## norsethite BaMgC₂O₆ in R-3m
GGA-PBEsol results
E_f: -2.22 eV per atom
experiment: formation enthalpy -2351 kJ/mol (powder, 298.15 K, temperature dependence of the solubility product)

## MgSnO3 in C2/m
GGA-PBE results
mass per unit volume: 5.160 g/cc
mean NN distance: 2.023 angstrom
unit cell dimension a: 11.57 angstrom
lattice parameter b: 3.220 angstrom
c lattice constant: 6.922 angstrom
angle between the a and c axes of the conventional cell: 107.6 degrees

## Y₂In₂Ga₃AlN₈ in Pm
GGA-PBE results
mass per unit volume: 5.491 g/cc
mean NN distance: 2.022 angstrom
unit cell dimension a: 5.970 angstrom
lattice parameter b: 3.439 angstrom
c lattice constant: 11.13 angstrom
angle between the a and c axes of the conventional cell: 90.19 degrees

## LiCd in R-3m, (10-10) surface, 4.3 Å film
GGA-PBEsol results
remark: doubtful
density of electronic states g(E) within roughly 0.2 eV on either side of the Fermi level: 0.503 states/eV per atom